DFT results

- In1 Sc1 Zr1 (P6_3/mmc, No. 194): DFT (PBEsol) elastic constant C33 159.4 GPa, elastic constant C44 50.13 GPa, Drude plasma energy (mean over directions) 3.535 eV, Drude plasma energy (in the basal plane) 2.591 eV, Drude plasma energy (along c) 4.907 eV, resistivity times mean free path, ρλ (mean over directions) 11.32 10⁻¹⁶ Ω m²
- Mn2 N1 (P6_3/mmc, No. 194), +1.2% biaxial strain in the (0001) plane: hybrid DFT (HSE06) density of states within about 0.2 eV of the Fermi level 0.448 states/eV per atom, energy relative to the unstrained cell 5.625 meV/atom, mean in-plane stress, positive in tension 8.335 GPa
- C4 Nb1 V1 W2 (Cmm2, No. 35): DFT (PBEsol) phonon-limited resistivity at 300 K 34.2 μΩ cm
- Hf1 O6 Pt1 Sr2 (C2/m, No. 12), -1.5% biaxial strain in the (001) plane: DFT (r2SCAN) longest distance from Pt to its first shell of neighbours 2.003 Å, strain normal to the (001) plane 1.490 %
- Au1 Ba2 P2 Pd1 (P-6m2, No. 187): DFT (PBEsol) formation energy -0.97 eV per atom
- Mo2 Ni1 Ru1 (P4/mmm, No. 123): PET-OMAD-S (machine-learned potential) (remark: without LO-TO splitting) highest zone-center phonon 223 cm⁻¹
- Ag2 S2 Se2 Si1 Zn1 (Fmm2, No. 42): DFT (PBEsol) (remark: without LO-TO splitting) highest zone-center phonon 459 cm⁻¹
- Al6 Cu1 Ge1 La2 (P4mm, No. 99): WC formation energy -0.45 eV per atom
- Cu1 Fe1 N1 (P4/nmm, No. 129): r²SCAN+SOC magnetic moment 1.20 μB per atom
- Br1 F2 Rb1 (R-3m, No. 166), -1.5% biaxial strain in the (0001) plane: DFT (PBEsol) (remark: without LO-TO splitting) highest zone-center phonon 458 cm⁻¹
- Ge1 Hf2 (I4/mcm, No. 140), +1.5% uniaxial strain along [100]: MS0 energy relative to the unstrained cell 2.915 meV/atom, uniaxial stress, positive in tension 3.287 GPa
- As4 Hg1 Mg1 Si2 (I-4, No. 82): DFT (r2SCAN) elastic Debye temperature 297.6 K
- K1 Lu2 O6 Ta1 (C2/m, No. 12): PBE0+SOC calculated band gap 6.28 eV
- Au1 Ba1 Ga2 Zn1 (I-4m2, No. 119): DFT (PBEsol) density of states within about 0.2 eV of the Fermi level 0.608 states/eV per atom, Drude plasma energy (mean over directions) 4.851 eV, Drude plasma energy (in the basal plane) 4.922 eV, Drude plasma energy (along c) 4.708 eV, resistivity times mean free path, ρλ (mean over directions) 13.52 10⁻¹⁶ Ω m², resistivity times mean free path, ρλ (in the basal plane) 12.15 10⁻¹⁶ Ω m²
- Al2 Cu3 Ru1 (Cmmm, No. 65): DFT (r2SCAN) lowest optical phonon at the zone centre (negative if imaginary) 135.0 cm⁻¹
- ordered Hf0.5Zr1.5Au (P4mm, No. 99): WC density of states within about 0.2 eV of the Fermi level 0.518 states/eV per atom
- Ge1 Rh3 Y2 (R-3m, No. 166): BEEF-vdW volume 18.2 Å³ per atom
- Li3 Tl1 (Fm-3m, No. 225), at 3 GPa: HSEsol volume 16.3 Å³ per atom; vs measured: Li3 Tl1 (Fm-3m) at ambient pressure: volume 18.55 Å³/atom (diffraction)
- MoSeTe (P63mc): hybrid DFT (HSE06) calculated band gap 0.00 eV
- Al2 Ir3 Mn3 Ta3 Tl1 (Imm2, No. 44), -2.25% biaxial strain in the (001) plane, other dimensions held: DFT (r2SCAN) lowest optical phonon at the zone centre (negative if imaginary) 102.5 cm⁻¹
- Al1 Te1 (Fm-3m, No. 225): hybrid DFT (HSE06) density of states within about 0.2 eV of the Fermi level 0.425 states/eV per atom, mean Fermi velocity 10.05 10⁵ m/s
- PbSnO3 (Pnma): SevenNet-l3i5 (machine-learned potential) lowest optical phonon at the zone centre (negative if imaginary) 45.80 cm⁻¹
- Ga1 In1 Se3 (P6_3/mmc, No. 194): MACE-MPA-0 (machine-learned potential) shear modulus (Hill average) 10.19 GPa, Young's modulus (Hill average) 28.76 GPa, elastic constant C11 70.54 GPa, elastic constant C12 65.68 GPa, elastic constant C13 30.79 GPa, elastic constant C33 90.37 GPa
- Sr2CuSi (Amm2): DFT (PBEsol) formation energy -0.27 eV per atom
- C1 N4 Zr5 (P-6m2, No. 187): hybrid DFT (HSE06) (remark: doubtful: it includes the strain energy of another functional's geometry) formation energy -1.20 eV per atom
- Sc6NiPd2Zn3 (Cmmm): DFT (PBEsol) mean distance from Ni to its 8 nearest neighbours 2.775 Å
- M'-YTaO4, +1% biaxial strain in the (100) plane: hybrid DFT (HSE06) calculated band gap 5.71 eV; vs measured: YTaO4 (P2/c): optical gap 5.1 eV (at an unstated temperature, from absorption and luminescence, on a powder)
- In2Al4Se3S3 (Cm): rVV10 electron effective mass 0.31 electron masses
- Re3 Se4 Te2 (P-3m1, No. 164): r²SCAN+rVV10 density of states within about 0.2 eV of the Fermi level 0.730 states/eV per atom
- Bi2 Mg4 Rb1 Sb1 (P4/mmm, No. 123), on the lattice of CsMg4SbBi2: HISS calculated smallest direct gap 1.618 eV
- K2Li2ZrSe4 (C2/m): HSE12 calculated smallest direct gap 1.982 eV
- Be1 N2 Pb1 (I-42d, No. 122): DFT (PBEsol) volume 11.8 Å³ per atom